1. MnFe (space group P4/mmm): CHGNet 0.3.0 (machine-learned potential) (remark: without LO-TO splitting) highest zone-center phonon frequency 161 cm-1
2. half-Heusler MnCoSb (space group F-43m): SevenNet-l3i5 (machine-learned potential) (remark: without LO-TO splitting) highest zone-center phonon frequency 204 cm-1
3. monoclinic MgZn₂O₃ (space group Cm, No. 8), +2.4% (100) biaxial strain: DFT (PBEsol) mean electron effective mass 0.21 m_e
4. dyscrasite (Ag₃Sb) (space group Pmm2, No. 25), +1% (100) biaxial strain: DFT (PBE) volume 20 Å³/atom; vs lab value: unstrained Ag3Sb (Pmm2): volume 18.93 Å³/atom (diffraction)